First-principles data

When Li2NbBiO6 (R3) (+3.6% biaxial strain parallel to (0001)) is calculated with TPSS, the theoretical bandgap is 1.4 eV.
When wurtzite GaN (P63mc) (+1% uniaxial strain along [11-20]) is calculated with GW (G0W0@PBE), the theoretical bandgap is 2.7 eV. In the lab, unstrained GaN (2H, P63mc) shows a band gap of 3.39 eV (direct).
We ran HSE06 on GaAl7As8 (P-4m2) (+1% biaxial strain parallel to (001)) and found that its theoretical lowest direct bandgap is 1.994 eV.
When Ru2IrNi (P-6m2) is calculated with vdW-DF2, the volume per atom is 15 Å^3/atom.
We ran LDA on CuGaOTe (R3m) (external pressure of 2 GPa) (remark: doubtful) and found that its mean Fermi velocity ⟨v_F⟩ is 5.797 10⁵ m/s.
We ran PBE on PtCuAl4 (P4/mmm) (external pressure of 6 GPa) and found that its cell parameter a is 4.143 angstrom, its length of lattice vector c is 5.708 angstrom, its ρ is 6.212 g cm⁻³, its avg. NN distance r_NN is 2.500 angstrom, its minimum first-shell distance around Al is 2.492 angstrom and its d_max from Al to its first coordination shell is 2.937 angstrom.
We ran PBEsol on bismuth antimonate (P21/c) and found that its ρ is 7.448 g cm⁻³, its avg. NN distance r_NN is 1.987 angstrom, its cell parameter a is 5.727 angstrom, its unit cell dimension b is 8.576 angstrom, its length of lattice vector c is 7.716 angstrom and its conventional unit cell angle β is 111.7 °.
When tungsten disulfide (P63/mmc) (+1.2% biaxial strain parallel to (0001)) is calculated with PBE+D3(BJ), the average electron effective mass is 0.54 m0.
We ran PBEsol on Hg5Se4Te (Imm2) and found that its ρ is 7.991 g cm⁻³, its avg. NN distance r_NN is 2.672 angstrom, its cell parameter a is 4.404 angstrom, its unit cell dimension b is 21.99 angstrom, its length of lattice vector c is 6.207 angstrom and its Hg-site bond length averaged over the 4 nearest neighbours is 2.694 angstrom.
We ran PBE on InGa4As5 (R3m) and found that its cell parameter a is 4.127 angstrom, its length of lattice vector c is 50.67 angstrom, its ρ is 5.120 g cm⁻³ and its avg. NN distance r_NN is 2.503 angstrom.
When MgZnF4 (Cmmm) is calculated with RPBE (remark: without LO-TO splitting), the ω_max(Γ) is 475 1/cm.
When Ruddlesden-Popper Ba2ZrO4 is calculated with PET-OMat-S (machine-learned potential), the volume per atom is 17 Å^3/atom. Experiment gives it a volume of 17.16 Å³/atom (diffraction).
When CdHgTe2 (P3m1) is calculated with SevenNet-l3i5 (machine-learned potential), the volume per atom is 37 Å^3/atom.
We ran PET-OMat-S (machine-learned potential) on TiPdSi2 (Pmmm) and found that its ΔE_f is -0.5 eV/atom.
We ran PET-OMat-S (machine-learned potential) on TaSiC2 (P63mc) and found that its lowest q = 0 optical phonon frequency ν_opt (minus sign if imaginary) is 50.62 1/cm.
We ran rVV10 on CrMo3O12 (Pm) (+1% uniaxial strain along [010]) (remark: doubtful: the k-points may have missed a band edge, or a crossing of bands) and found that its average electron effective mass is 1.68 m0.